| Formula | Symmetry | Case | Theory | Remark | Result | experimental value |
|---|---|---|---|---|---|---|
| Sr2PdGe2O7 | C2/c | species: CO2 | r2SCAN | - | energy given off on taking up CO2 1.31 eV per molecule; mass that the first step takes up as CO2 12.2 % | - |
| BaAuIn2 | Cmcm | - | r2SCAN | - | density 8.16 g/cm³; energy above competing phases 28 meV/atom; cohesive energy 3.20 eV/atom; states at Fermi level 0.46 per eV per atom | - |
| BeMnAlO4 | P2_1/c | - | r2SCAN+U | - | bulk modulus 204 GPa | - |
| NaGaSe2 | I-42d | - | PBE | - | volume 27.6 Å³ per atom | - |
| cesium nickel chloride | P6_3/mmc | - | HSE06 | - | band gap by HSE06 4.50 eV | optical gap 3.51 eV (powder, diffuse reflectance) |
| ScWC2 | R-3m | - | PBE | - | energy of formation -0.39 eV per atom | - |
| ZnNiO2 | R-3m | - | r2SCAN+U | - | net moment 0.00 μB per atom | - |
| CuBP2Se6 | P1 | - | r2SCAN+rVV10 | - | density 4.48 g/cm³; cohesive energy 3.45 eV/atom | - |
| calcite-type VBO3 | R-3c | - | r2SCAN+U | - | density 4.05 g/cm³; energy above competing phases -42 meV/atom | - |
| K7Gd4Cu4Mo8O40 | P1 | - | r2SCAN | - | energy of formation -2.21 eV per atom | - |
| U2Pt2Sn | P4/mbm | - | r2SCAN | - | density 14.45 g/cm³; energy above competing phases -30 meV/atom; cohesive energy 5.94 eV/atom; states at Fermi level 0.91 per eV per atom | - |
| LuMoO4Cl | P-1 | - | HSE06 | - | theoretical band gap 4.11 eV | - |
| Np4As2Te | I-42d | - | PBE | - | net moment 2.71 μB per atom | - |
| LiCuFeF6 | P4_2nm | - | PBE | - | net moment 0.44 μB per atom | - |
| L21 Rh2MnAl | - | - | PBE | - | net moment 0.00 μB per atom | - |
| HfZrBr4 | Pmn2_1 | start: r²SCAN | GW (G0W0 from r2SCAN) | - | theoretical band gap 1.19 eV | - |
| RbBiO3 | Cmcm | - | r2SCAN+rVV10 | - | volume 15.9 Å³ per atom | - |
| AgAl2Cl7 | P2/c | - | r2SCAN+rVV10 | - | energy of formation -1.58 eV per atom | - |
| dicobalt germanide | Pnma | - | PBE | - | volume 11.6 Å³ per atom | - |
| SrGa3Si3 | Pm-3n | - | r2SCAN | - | net moment 0.00 μB per atom | - |
| titanium difluoride | Fm-3m | - | r2SCAN+U | - | density 4.15 g/cm³; energy above competing phases -98 meV/atom | TiF2 (phase not stated): density 3.7 g/cm³ |
| RuAuCd2H2 | P4/mmm | - | r2SCAN | - | bulk modulus 127 GPa | - |
| BeAlThN3 | Cmcm | - | PBE | - | net moment 0.00 μB per atom | - |
| Y2V2O7 | Fd-3m | - | r2SCAN+U | the magnetic order is undecided | largest atomic moment 0.85 μB; magnetisation 0.19 T | - |